Calculated properties

Task: estimate the DFT (PBEsol) result for CuSeO4 (Cmcm) (-0.75% uniaxial strain along [100]).
Answer: volume 11.9 Å³ per atom

Task: estimate the DFT (PBE) result for monoclinic SnGeSiO6 (P2, no. 3) (remark: doubtful).
Answer: harmonic average of the effective mass of holes over crystal directions 2.828 m₀

Task: estimate the SevenNet-l3i5 (machine-learned potential) result for orthorhombic GeTiO4 (Cmmm, no. 65).
Answer: volume 10.2 Å³ per atom

Task: estimate the PBE+U result for GdCu6Al6 (Immm).
Answer: a-axis lattice constant 5.104 Å, unit-cell edge length b 8.627 Å and lattice parameter c 8.745 Å

Q: What does DFT-LDA give for orthorhombic HfVSi2 (Pmn2_1, no. 31)?
A: The enthalpy of formation is -0.65 eV per atom.

Q: What does r2SCAN+D3(BJ) give for rhombohedral Sr2N (R-3m, no. 166) (on the lattice of Ba2N)?
A: The N(E) within ~0.2 eV of EF is 0.279 states/eV per atom and the mean Fermi speed is 5.475 10⁵ m/s.

Q: What does LDA+SOC give for tetragonal Pb2HgSn2Te5 (P4mm, no. 99) (at 4 GPa)?
A: The N(E) within ~0.2 eV of EF is 0.337 states/eV per atom.

Q: What does CHGNet 0.3.0 (machine-learned potential) give for monoclinic TiVSi4 (P2/c, no. 13) (+2% uniaxial strain along [100])?
A: The volume is 13.4 Å³ per atom.

Measurements on InBO3 (R-3c) find a band gap of 5.3 eV (calcite type, powder).
Q: What does DFT (PBE) give for calcite-type InBO3?
A: The calculated Eg is 2.51 eV.

Q: What does DFT (PBE) give for SnGeSi2O8 (P3) (at 6 GPa)?
A: The conduction-band effective mass is 0.50 m₀.

Task: estimate the CHGNet 0.3.0 (machine-learned potential) result for LiBiS2 (P4/mmm) (+1.5% biaxial strain in the (001) plane).
Answer: E_strain 3.206 meV/atom and half-trace of the in-plane stress tensor (compression negative) 1.711 GPa

Task: estimate the PET-OMat-S (machine-learned potential) result for Mg3Zn2S3Se2 (Cm).
Answer: bulk modulus B0 55 GPa

Task: estimate the PBE+D3(BJ) result for LiVNBr (P-6m2).
Answer: ρ 5.083 g/cm^3, mean nearest-neighbor separation 2.194 Å, a-axis lattice constant 3.017 Å, lattice parameter c 12.58 Å and ⟨dNN⟩ (Br site, 3-fold coordination) 2.520 Å

Q: What does DFT-LDA give for InGaAlN3 (P3m1) (-2.25% biaxial strain in the (0001) plane, other dimensions held)?
A: The conduction-band effective mass is 0.15 m₀.

Task: estimate the WC result for CdHgTe2 (P3m1) (-0.5% uniaxial strain along [11-20]).
Answer: calculated Eg 0.00 eV

Task: estimate the PET-OMAD-S (machine-learned potential) result for orthorhombic ordered Ge0.5Si0.5O2 (C222_1, no. 20) (+1% uniaxial strain along [001]).
Answer: E_strain 0.156 meV/atom and tension-positive uniaxial stress 0.364 GPa

Q: What does DFT-LDA give for WMoSe2Te2 (P-6m2)?
A: The enthalpy of formation is -0.40 eV per atom.

Task: estimate the DFT (PBE) result for hexagonal PNbS4 (P-6m2, no. 187) (remark: doubtful: it includes the strain energy of another functional's geometry).
Answer: enthalpy of formation -0.33 eV per atom

Task: estimate the GFN1-xTB (tight binding) result for trigonal WMoS3Se (P3m1, no. 156) (remark: doubtful: it relaxed to a cell whose proportions differ from the given one's by over 8%).
Answer: volume 17.7 Å³ per atom

Q: What does DFT (PBEsol) give for SrSi6N8 (Imm2)?
A: The conduction-band effective mass is 1.59 m₀.

Q: What does WC give for tetragonal Ba2SnO4 (I4/mmm, no. 139)?
A: The calculated Eg^dir is 2.689 eV.

Q: What does SevenNet-l3i5 (machine-learned potential) give for trigonal La2YTiO6 (P3m1, no. 156) (remark: without LO-TO splitting)?
A: The ω_max(Γ) is 513 cm⁻¹.

In experiments on CoSe (P63/mmc) at ambient pressure, the volume is 15.12 Å³/atom (diffraction).
Task: estimate the DFT (PBE) result for hexagonal CoSe (P6_3/mmc, no. 194) (at 3 GPa).
Answer: volume 14.4 Å³ per atom

Q: What does MACE-MPA-0 (machine-learned potential) give for rhombohedral Li2TaNbO6 (R3, no. 146) (-4.5% uniaxial strain along [11-20])?
A: The volume is 10.7 Å³ per atom.